Computed values

Calculations on Cs₄TlF₅ [C2/m, No. 12] with HSE06@PBE yield a calculated minimum direct band gap of 5.948 eV.
With PBE0@PBE, we obtain for BaCaHfZrO6 [Pmmm] (at 9 GPa) a calculated minimum direct band gap of 6.137 eV.
Calculations on HfZr3O8 [P1] (-4.5% biaxial strain in the (001) plane, other dimensions held) with HSE06@PBE yield a calculated minimum direct band gap of 6.186 eV.
Calculations on a 2D slab of GeSSe with GLLB-SC yield a calculated minimum direct band gap of 1.056 eV.
With PBEsol+D3, we obtain for SeS [C2, No. 5] (C2-type order, 33% pairs of dissimilar atoms) a calculated minimum direct band gap of 0.706 eV.
Calculations on Mo₂Se₃Te [P3m1, No. 156] ((0001)-plane biaxial strain: -1.5%) with HSE06@PBE yield a calculated minimum direct band gap of 1.700 eV. Experimentally, Mo2Se3Te (alloy, P63/mmc) has an optical gap of 1.42 eV (1 layer, photoluminescence peak).
With r²SCAN, we obtain for InPO₄ [Pnma, No. 62] (+2.4% uniaxial deformation along [010]) a calculated minimum direct band gap of 3.694 eV.
With GGA-PBEsol, we obtain for InGa₄AlN₆ [Cm, No. 8] (ε_biax = +2% in the (010) plane, all other strains zero) a calculated minimum direct band gap of 1.227 eV.